Calculated properties

[DFT-PBEsol] monoclinic Y5MoWS12 in C2, monoclinic: formation energy = -1.58 eV per atom
[DFT-HSE06] triclinic ordered LiCdInTe2.5Se0.5 in P1, triclinic: formation energy = -0.74 eV per atom
[MACE-MPA-0 (machine-learned potential)] tetragonal TiCu4 in I4/m, tetragonal: formation energy = -0.06 eV per atom; vs experiment: TiCu4 (Pnma): formation enthalpy = -27.65 kJ/mol (calorimetry)
[DFT-r2SCAN] monoclinic AlB3PSbAs2 in Cm, monoclinic: formation energy = 0.07 eV per atom
[PET-OMat-S (machine-learned potential)] Ir4Pt4Cu3Ni3 in P1: formation energy = 0.02 eV per atom
[MACE-MPA-0 (machine-learned potential)] Ni6CoPt in P-6m2: formation energy = 0.00 eV per atom
[DFT-r2SCAN] orthorhombic Ag2CdGeSeTe3 in Ama2, orthorhombic: formation energy = -0.24 eV per atom
[DFT-HSE06] tetragonal ordered ScPt5Si0.5Ge0.5 in I4/mmm, tetragonal (remark: doubtful: it includes the strain energy of another functional's geometry): formation energy = -1.06 eV per atom
[MACE-MPA-0 (machine-learned potential)] Ba2SrZn3O6 in C2: formation energy = -2.16 eV per atom
[DFT-PBEsol] orthorhombic Ba3SiS3O2 in Cmm2, orthorhombic: formation energy = -2.16 eV per atom
[DFT-r2SCAN] orthorhombic Ag2La4HgSn in Pmmm, orthorhombic: formation energy = -0.49 eV per atom
[rSCAN] monoclinic ordered AgInS0.5TeSe0.5 in C2, monoclinic (remark: doubtful: it includes the strain energy of another functional's geometry): formation energy = -0.44 eV per atom
[r2SCAN-L] monoclinic ScTaS4 in P2/m, monoclinic, 2D sheet, 1 layer (remark: doubtful: it includes the strain energy of another functional's geometry): formation energy = -1.48 eV per atom
[DFT-PBEsol] K2In3 in I4/mmm: formation energy = -0.13 eV per atom
[r2SCAN-L] hexagonal Mg3Y3Au2Ga in P-62m, hexagonal (remark: doubtful: it includes the strain energy of another functional's geometry): formation energy = -0.61 eV per atom
[DFT-HSE06] Y2NiAs2 in P63/mmc (remark: doubtful: it includes the strain energy of another functional's geometry): formation energy = -1.47 eV per atom
[DFT-r2SCAN] monoclinic ordered GeSe0.75Te0.25 in P21/m, monoclinic (remark: doubtful: it includes the strain energy of another functional's geometry): formation energy = -0.14 eV per atom
[OFR2] hexagonal MgHf4InN2 in P-6m2, hexagonal (remark: doubtful: it includes the strain energy of another functional's geometry): formation energy = -1.09 eV per atom
[TM] monoclinic VCr5W2 in C2, monoclinic (remark: doubtful: it includes the strain energy of another functional's geometry): formation energy = 0.04 eV per atom
[WC] rhombohedral Sr2CuGa in R3m, rhombohedral (remark: doubtful: it includes the strain energy of another functional's geometry): formation energy = -0.24 eV per atom
[DFT-PBEsol] trigonal Ti12Al2SnPb in P3m1, trigonal: formation energy = -0.25 eV per atom
[LAK] cubic ordered Ta0.75Nb0.25Co2Al in Pm-3m, cubic (remark: doubtful: it includes the strain energy of another functional's geometry): formation energy = -0.41 eV per atom
[DFT-r2SCAN] orthorhombic Sr3Au6Zn3Al2Ga in F222, orthorhombic: formation energy = -0.62 eV per atom
[DFT-r2SCAN] monoclinic Cd6S5Se in Cm, monoclinic: formation energy = -0.79 eV per atom